r2SCAN meta-GGA predicts that the (111) surface plane of L21 MnCo₂As has a workfunction of 4.64 eV. r²SCAN+rVV10 gives 2H-niobium diselenide (remark: the magnetic order is undecided) a magnetization M of 0.29 μ_B/atom. r2SCAN meta-GGA predicts that Y2Si5 [Cmcm] (no spin) has a crystal density of 3.77 g/cm^3, an E_coh per atom of 5.01 eV/atom and an electronic density of states at the Fermi level N(E_F) of 0.259 per eV per atom. r2SCAN meta-GGA gives LiAgFeNbO₅ [C2] a formation energy from the elements of -1.99 eV/atom. r²SCAN+U gives lithium cobalt oxide [Pna2₁] a magnetization M of 0.00 μ_B/atom. r²SCAN+rVV10 gives MgV2O6 [C2/m] a formation energy from the elements of -2.72 eV/atom. As measured, it has a formation enthalpy of -2200 kJ/mol (298 K, Kubaschewski's thermochemical tables). the learned potential PET-MAD, at its own relaxed structure and not DFT's predicts that Sn₂PO₄F [P2₁/c] has a MLIP-relaxed volume of 16.34 Å^3/atom, a MLIP formation energy (MLIP-relaxed structures) of -2.004 eV/atom and a ML-potential decomposition energy (negative if stable, all structures relaxed with the same potential) of 67 meV atom⁻¹. r2SCAN meta-GGA predicts that Ca₃IrO₅ [C2/c] has a cell volume per atom of 12.7 Å^3/atom.